## Ba₄BiTaO₈ [Cmmm, No. 65]
r2SCAN+D3(BJ) results
mean atomic volume: 17.6 A^3/atom

## NaAg₃ZrSe₄ [P4̄3m, No. 215]
DFT-r2SCAN results
mean atomic volume: 28.0 A^3/atom

## Li2MgCl4 [Cmmm]
DFT-PBEsol results
mean atomic volume: 19.1 A^3/atom

## LaLu3N2Se2F2 [Cm]
PET-MAD-S 1.6 (machine-learned potential) results
mean atomic volume: 18.9 A^3/atom

## Ba2ZnO3 [Immm]
BEEF-vdW results
mean atomic volume: 18.3 A^3/atom
experiment: Ba2ZnO3 (C2/c): volume = 17.36 Å³/atom (diffraction)

## In₂PAs [Pmc2₁, No. 26]
PET-OMat-S (machine-learned potential) results
mean atomic volume: 28.0 A^3/atom

## Ta₃NbCo₄Ge₄ [P4̄3m, No. 215]
DFT-HSE06 results
mean atomic volume: 15.0 A^3/atom

## Zn₄Se₃Te [Cm, No. 8]
DFT-PBEsol results
mean atomic volume: 23.7 A^3/atom

## Ba₂CuO₂F [R3̄m, No. 166]
DFT-r2SCAN results
mean atomic volume: 21.5 A^3/atom

## cubic barium difluoride
DFT-r2SCAN results
mean atomic volume: 19.8 A^3/atom
experiment: volume = 19.86 Å³/atom (diffraction)

## Be₂PbS₃ [P3̄m1, No. 164]
DFT-PBEsol results
mean atomic volume: 15.9 A^3/atom

## CaGa2Se4 [Cccm]
DFT-PBEsol results
mean atomic volume: 24.5 A^3/atom
experiment: CaGa2Se4 (Fddd): volume = 25.00 Å³/atom (diffraction)

## Hf₃NbCN₃ [Amm2, No. 38]
r2SCAN+D3(BJ)-ATM results
mean atomic volume: 11.5 A^3/atom

## CoCu8 [I4/mmm]
PET-OMat-S (machine-learned potential) results
mean atomic volume: 11.7 A^3/atom

## strontium zincate (SrZnO₂) [R3̄m, No. 166], pressure: 12 GPa
DFT-HSE06 results
mean atomic volume: 16.2 A^3/atom
experiment: SrZnO2 (Pnma) at ambient pressure: volume = 13.90 Å³/atom (diffraction)

## HfZr₂NbN₄ [I4/mmm, No. 139]
DFT-PBEsol results
mean atomic volume: 11.4 A^3/atom

## RhCuTe₄ [P2/m, No. 10], uniaxial [100] strain of +1.6%
DFT-PBEsol results
mean atomic volume: 23.9 A^3/atom

## BiSbSe₃ [P2₁/m, No. 11]
optB88-vdW results
mean atomic volume: 31.4 A^3/atom

## Au₄Cu [I4/mmm, No. 139]
EAM (force field) results
mean atomic volume: 16.0 A^3/atom

## cadmium indium telluride (CdIn₂Te₄) [I4/m, No. 87]
DFT-HSE06 results
mean atomic volume: 36.7 A^3/atom
experiment: CdIn2Te4 (I-4): volume = 34.10 Å³/atom (diffraction)

## Fe₇Mn [Im3̄m, No. 229]
DFT (LDA) results
mean atomic volume: 10.4 A^3/atom

## CdHfZn₄ [P6/mmm, No. 191]
DFT-r2SCAN results
mean atomic volume: 16.7 A^3/atom

## Ti₂Ag₂NiCuZn₂ [P4̄m2, No. 115]
DFT-r2SCAN results
mean atomic volume: 14.4 A^3/atom

## BaAuSi [P6₃/mmc, No. 194]
r2SCAN+SOC results
mean atomic volume: 27.0 A^3/atom

## FrPdH₂ [Cmcm, No. 63]
PET-MAD-S 1.6 (machine-learned potential) results
remark: doubtful: it relaxed to a cell whose proportions differ from the given one's by over 8%
mean atomic volume: 24.2 A^3/atom

## Heusler MnRh₂Si
SevenNet-0 (machine-learned potential) results
mean atomic volume: 13.5 A^3/atom

## Sr₂GaNbO₆ [Fm3̄m, No. 225]
optB88-vdW results
mean atomic volume: 12.7 A^3/atom

## Rb₄CdP₂ [R3̄m, No. 166]
PBEsol+D3(BJ) results
mean atomic volume: 36.8 A^3/atom

## CrFeCoSi [F4̄3m, No. 216]
DFT-r2SCAN results
remark: doubtful
mean atomic volume: 11.3 A^3/atom

## YCu3As2 [P-3m1]
PET-OMAD-S (machine-learned potential) results
mean atomic volume: 15.7 A^3/atom

## anatase-type stannic oxide
DFT (LDA) results
mean atomic volume: 13.9 A^3/atom
experiment: SnO2 (P42/mnm): volume = 11.91 Å³/atom (diffraction)

## molybdenum diphosphide (MoP₂) [Cmc2₁, No. 36], (100) biaxial strain, ε = +1%
DFT-HSE06 results
mean atomic volume: 14.6 A^3/atom